Calculated properties

According to SCAN, monoclinic KTlCu$_2$Br$_2$Cl$_2$ (space group C2) has a calculated E$_g$ of 2.72 eV.

According to DFT (PBEsol), tetragonal CaWSe$_4$ (space group I4$_1$/a) has a bulk modulus B$_0$ of 37 GPa.

According to r2SCAN meta-GGA, tetragonal ordered Mg$_{0.5}$Zn$_{0.5}$Te (space group P$\bar{4}$m2) (-1.5% biaxial strain parallel to (001)) has a strain energy per atom of 2.351 meV per atom and a ⟨σ$_∥$⟩ (tension positive) of -0.824 GPa.

According to DFT (PBEsol), rhombohedral CdGa$_4$P$_4$Se (space group R3m) (+3.6% shear, axes [1$\bar{1}$00] and [11$\bar{2}$0]) has a strain energy per atom of 4.022 meV per atom and a shearing stress of 1.670 GPa.

At the WC level, monoclinic Ba$_2$Sr$_2$AsSe$_2$I (space group P2/m) (remark: doubtful: it includes the strain energy of another functional's geometry) shows a ΔH$_{mix}$ relative to Ba$_4$AsSe$_2$I (P2/m) and Sr$_4$AsSe$_2$I (P2/m) of 23.63 meV per atom.

At the DFT (PBEsol) level, MgCdO2 (space group I-42d) shows a ΔE$_f$ of -1.82 eV/atom.

At the r2SCAN meta-GGA level, Hf3Co6AlIn2 (space group Immm) shows a net magnetization of 0.27 Bohr magnetons per atom.

At the HSE06 hybrid DFT level, orthorhombic Hg$_6$S$_5$Se (space group C222) shows a calculated E$_g$ of 0.27 eV.

According to DFT-LDA, hexagonal CoB (cobalt monoboride) (space group P6$_3$/mmc) has a density of states within about 0.2 eV of the Fermi energy of 0.191 states/eV per atom and a mean Fermi velocity ⟨v$_F$⟩ of 5.443 10⁵ m/s.

According to r2SCAN+rVV10, orthorhombic ordered Cs$_{0.5}$Na$_{0.5}$Li$_2$As$_{0.5}$P$_{0.5}$ (space group Pmm2) has an effective mass of electrons of 0.30 m_0.

At the r2SCAN meta-GGA level, tetragonal K$_2$SrMgBi$_2$ (space group P$\bar{4}$m2) shows a ΔE$_f$ of -0.71 eV/atom.

At the rMS-RPBEl level, triclinic ordered AgHgPSe$_{3.5}$S$_{0.5}$ (space group P1) (remark: doubtful: it includes the strain energy of another functional's geometry) shows a ΔH$_{mix}$ relative to AgHgPS$_4$ (Pc) and AgHgPSe$_4$ (Pc) of 1.555 meV per atom.

According to rev-vdW-DF2, AgB (space group R-3m) (remark: doubtful) has a mean Fermi velocity ⟨v$_F$⟩ of 8.449 10⁵ m/s.

At the HSE06+D3(BJ) level, monoclinic InSbS$_3$ (space group C2/m) (+1% biaxial strain parallel to (100)) shows a volume of 23.4 Å³ per atom.

According to TM, tetragonal RuSn$_2$ (space group I4/mcm) has a density of states within about 0.4 eV of the Fermi energy of 0.655 states/eV per atom.

According to DFT-LDA, tetragonal MgAlNS (space group P4/mmm) has a calculated E$_g$^dir of 0.370 eV.

According to rev-vdW-DF2, monoclinic InWN$_3$ (space group P2$_1$/m) has an effective mass of electrons of 0.93 m_0.

At the PET-OMat-S (machine-learned potential) level, orthorhombic ordered Zr$_2$Si$_{0.5}$Ge$_{0.5}$ (space group Imma) shows a ΔE$_f$ of -0.67 eV/atom.

According to r2SCAN meta-GGA, tetragonal HfTi$_2$AlB (space group P4/mmm) has a volume of 16.5 Å³ per atom.

Experiment gives unstrained AgGaO2 (3-layer polytype, R-3m) a band gap of 2.5 eV (powder, diffuse reflectance). According to rVV10, delafossite silver gallium oxide (space group R$\bar{3}$m) (-1% biaxial strain parallel to (0001)) has a calculated E$_g$ of 0.65 eV.

According to r2SCAN+rVV10, monoclinic CaPb$_3$Te$_2$Br$_4$ (space group Pm) has a D$_{calc}$ of 5.983 g/cm3, a nearest-neighbor distance averaged over all atoms of 3.014 Å, an a of 7.783 Å, a lattice parameter b of 4.467 Å, a unit-cell parameter c of 10.21 Å and a conventional unit cell angle β of 104.9 degrees.

At the HSE06 hybrid DFT level, hexagonal Fe$_6$BSi$_2$ (space group P$\bar{6}$2m) shows a ΔE$_f$ of -0.15 eV/atom.

At the PET-OMat-S (machine-learned potential) level, NbNi2 (space group Immm) shows a bulk modulus B$_0$ of 186 GPa.

At the HSE06 hybrid DFT level, tetragonal ScPd$_5$As (space group P4/mmm) shows a volume of 15.9 Å³ per atom.